Calculated properties

compound	symmetry	system	observed	theory	remark	result
As1 Cu1 Pt2	Fm-3m	-	-	DFT-HSE06	-	incompressibility 181 GPa
LiAlS2	I-42d	-	-	PET-OMat-S+D3(BJ) (machine-learned potential)	without LO-TO splitting	ω<sub>max</sub>(Γ) 442 cm^-1
Hf2 Pt3 Rh1	P4mm	-	-	DFT-HSE06	-	mean atomic volume 16.9 Å^3/atom
Al1 Y3 Zn2	P4/mmm	-	-	SevenNet-0 (machine-learned potential)	-	elastic stiffness constant C<sub>44</sub> 23.26 GPa; Voigt-Reuss-Hill Poisson ratio ν<sub>VRH</sub> 0.352; isotropic aggregate V<sub>P</sub> 4.169 km/s; v<sub>t</sub> (polycrystal) 1.994 km/s; Θ<sub>D</sub> (elastic) 234.2 K
ordered AlP<sub>0.5</sub>Sb<sub>0.5</sub>	R3m	at 4 GPa	-	SOGGA11-X	-	theoretical minimum direct band gap 2.888 eV
Ca2Mg2AsSe2Cl	Imm2	-	-	PBE0	-	maximum zone-centre vibrational frequency of the computational cell 288.1 cm^-1; ΔE<sub>mix</sub> vs. I4/mmm Ca<sub>4</sub>AsSe<sub>2</sub>Cl and I4/mmm Mg<sub>4</sub>AsSe<sub>2</sub>Cl 34.93 meV/atom
Al1 Ga1 O2 S2 Zn1	C2	+1% (001) biaxial strain	-	DFT (LDA)	-	mean atomic volume 15.9 Å^3/atom
K2 Na2 O4 Sn1	C2/m	-	-	DFT-PBEsol	without LO-TO splitting	ω<sub>max</sub>(Γ) 502 cm^-1
Ba1 F1 S1	C2/m	-	band gap = 2.7 eV (optical reflectance)	HSEsol+SOC	-	theoretical minimum direct band gap 3.619 eV
C11b molybdenum digermanide	-	-0.8% uniaxial deformation along [001]	-	OFR2	-	average DOS within approximately ±0.2 eV of the Fermi level 0.181 states/eV per atom; average band velocity magnitude at E<sub>F</sub> 4.000 10⁵ m/s; strain energy 0.896 meV/atom; σ<sub>uniaxial</sub> (tensile > 0) -2.714 GPa
Ge2Si	Fm-3m	-	-	HISS	-	lowest q = 0 optical phonon frequency ν<sub>opt</sub> (minus sign if imaginary) 141.8 cm^-1
LiCuGa2SeS3	Cm	-	-	PET-OMat-S (machine-learned potential)	-	mean atomic volume 20.3 Å^3/atom
Au2Ga2SeTe3	C2	-	-	revPBE0+SOC	-	mean atomic volume 29.0 Å^3/atom
SrHfO<sub>3</sub> (strontium hafnium oxide)	Imma	-	-	DFT-PBEsol	-	mean atomic volume 13.5 Å^3/atom
Al3 Ga1 N2 P2	Pm	+4.5% uniaxial deformation along [001]	-	MACE-MPA-0 (machine-learned potential)	-	mean atomic volume 15.3 Å^3/atom
Hf2 N1 Zn1	R-3m	+1.2% (0001) biaxial strain	-	MS-B86bl	-	average DOS within approximately ±0.2 eV of the Fermi level 0.379 states/eV per atom; strain energy 3.505 meV/atom; mean in-plane normal stress in the tension-positive convention 3.211 GPa
Eu1 Mn2 P2	P-3m1	-	-	SOGGA	-	mean atomic volume 16.1 Å^3/atom
cadmoselite (cadmium(II) selenide)	-	+2% (10-10) biaxial strain, out-of-plane dimension fixed	unstrained CdSe (P63mc): band gap = 1.74 eV (300 K)	LDA+SOC	doubtful: the gap is so narrow that the bands may be crossed or inverted	theoretical minimum direct band gap 0.130 eV
Al2 As1 Ga2 Sb3	P3m1	-	-	DFT-r2SCAN	-	lattice parameter a 4.261 Å; cell parameter along the c axis 14.07 Å; D<sub>calc</sub> 4.754 g/cc; mean nearest-neighbour distance 2.587 Å
Ag1 Cl4 Li3	R3m	+2% (0001) biaxial strain, out-of-plane dimension fixed	-	DFT-r2SCAN	without LO-TO splitting	ω<sub>max</sub>(Γ) 400 cm^-1
Al2 As3 In3 Sb2	R3m	-	-	r2SCAN0+SOC	-	theoretical minimum direct band gap 0.850 eV
Al1 Ca1 Fe3 Zn1	P2/m	-	-	PBEsol+DMFT	-	largest long-lived d-shell local moment in the paramagnetic state 1.851 μB; maximum short-time (τ = 0) d-shell moment 2.341 μB
Cd1 Mg1 S1 Se2 Zn1	Cc	-	-	DFT-PBEsol	-	enthalpy of formation -0.85 eV per atom
In3 Rh4 Ti1	P4/mmm	-	-	DFT (LDA)	-	average DOS within approximately ±0.2 eV of the Fermi level 0.483 states/eV per atom
LaPdInGa2	I-4m2	-	-	DFT (LDA)	-	enthalpy of formation -0.69 eV per atom
WMn2Pt	P4/mmm	+0.8% uniaxial strain along [110]	-	DFT-PBEsol	-	lattice parameter a 3.814 Å; cell parameter along the c axis 3.568 Å; D<sub>calc</sub> 15.64 g/cc; mean nearest-neighbour distance 2.611 Å; minimum first-shell distance around Mn 2.611 Å; maximum first-shell bond length around manganese 2.707 Å
Al2B3N5	Imm2	-	-	PET-OMAD-S+D3(BJ) (machine-learned potential)	-	mean atomic volume 7.5 Å^3/atom
Cd2 S4 Se1 Zn3	I-4m2	-	-	r2SCAN+D4	-	theoretical minimum direct band gap 1.797 eV
CsNbCl<sub>6</sub> (caesium hexachloroniobate(V))	R-3	at 8 GPa	-	GAM	-	lowest q = 0 optical phonon frequency ν<sub>opt</sub> (minus sign if imaginary) 78.51 cm^-1; average high-frequency dielectric constant 4.447; isotropically averaged refractive index n(λ → ∞) 2.109; birefringence Δn (n<sub>e</sub> − n<sub>o</sub>) 0.000
Nb1 Ti1 V4	F-43m	-	-	LDA (VWN)	-	average DOS within approximately ±0.2 eV of the Fermi level 1.840 states/eV per atom
Ti3InC	Cmmm	on the lattice of Ti3InN	-	DFT-PBEsol	-	average DOS within approximately ±0.2 eV of the Fermi level 0.548 states/eV per atom
ilmenite-type manganese metagermanate	-	-	-	DFT-HSE06	-	enthalpy of formation -1.84 eV per atom